Computed values

| Compound | Symmetry | System | Method | Remark | Result | experiment |
|---|---|---|---|---|---|---|
| Sr2RuH6 | Fm-3m | - | PBEsol | - | polycrystalline shear modulus in the Voigt-Reuss-Hill approximation 33.51 GPa; modulus of elasticity (Hill average) 82.89 GPa; C11 107.3 GPa; C12 25.06 GPa; C44 29.22 GPa; Poisson's ratio (Hill) 0.237 | - |
| NpN | Fm-3m | - | PBEsol | - | magnetic moment per atom 1.40 μ_B/atom | saturation moment per atom 0.7 μB (NaCl type) |
| NaCdAs | Pnma | - | r2SCAN | - | atomic volume 22.7 Å³ per atom | volume 22.71 Å³/atom (diffraction) |
| TaNb2Si6 | C222 | Ga substituting for Si (next to 2 Nb, 9 Si and 3 Ta), 1 in 24 | r2SCAN | - | DOS within ~0.4 eV of E_F 0.294 states/eV per atom | - |
| Hf2SiAsTe2 | - | neutral Hf-on-Te antisite (HfTe) in a sheet, relative to the pure elements, supercell of 54 atoms | AM05 | doubtful: it includes the strain energy of another functional's geometry | defect formation enthalpy ΔH_f 4.91 eV | - |
| TiTaRu2 | Cmmm | Hf substituting for Ti (HfTi) (site 2 of 2), substituted fraction x = 1/6 | PBEsol | - | DOS within ~0.4 eV of E_F 0.994 states/eV per atom | - |
| CuBSe2 (010) surface | Pna21 | 3.7 Å thick | HSE06 | - | ionization energy 5.79 eV | - |
| WCrB | Immm | - | N12 | - | DOS within ~0.4 eV of E_F 0.549 states/eV per atom | - |
| La3RuIn (10-10) surface | P63/mmc | 13.0 Å thick | HSE06 | doubtful: it includes the strain energy of another functional's geometry | specific surface energy 0.61 J/m^2 | - |
| cubic BaSnO3 | - | Hf substituting for Sn (HfSn), substituted fraction x = 1/8 | HSE06 | doubtful: it includes the strain energy of another functional's geometry | ΔE_sub -6.28 eV | - |
| Sc4VFe3O12 | P-1 | - | r2SCAN | - | magnetic moment per atom 0.75 μ_B/atom | - |
| CaCo2Sn2 (101) surface | I4/mmm | 3.9 Å thick | WC | - | magnetic moment per atom 0.43 μ_B/atom | - |
| Hf4Zr3N7 | C2/m | - | r²SCAN+SOC | - | DOS within ~0.4 eV of E_F 0.311 states/eV per atom | - |
| ordered PuOI0.75Cl0.25 | I4mm | - | PBEsol | - | atomic volume 23.4 Å³ per atom | - |
| Cd4Zn3SeTe6 | R3m | neutral Te vacancy (site 4 of 6), 42-atom cell | SOGGA | - | computed max. energy gap near E_F 0.478 eV; computed occupied-unoccupied gap 0.478 eV | - |
| Ag3Cu7 (101) surface | P4/mmm | 11.2 Å thick | optPBE-vdW | - | E_vac − E_F 4.53 eV | - |